* Hf3Co2CuSn3 in P3m1: r²SCAN mean atomic volume 19.0 Å3/atom
* CsYbI3 in No. 62: GGA-PBE mean atomic volume 47.1 Å3/atom
* RuAsPo in P21/c: r²SCAN mean atomic volume 21.2 Å3/atom
* Sr3GeO in Pnma: r²SCAN+rVV10 mean atomic volume 25.4 Å3/atom; vs measured: volume = 25.73 Å³/atom (diffraction)
* Tl2Ag2SnS4 in Ibam: r²SCAN+rVV10 mean atomic volume 24.6 Å3/atom
* Cd2Mn3O8 in No. 12: GGA-PBEsol mean atomic volume 11.1 Å3/atom; vs measured: volume = 11.22 Å³/atom (diffraction)
* Zr6PtCd in No. 200: r²SCAN mean atomic volume 21.1 Å3/atom
* GaIr3Se5 in No. 31: r²SCAN+rVV10 mean atomic volume 18.6 Å3/atom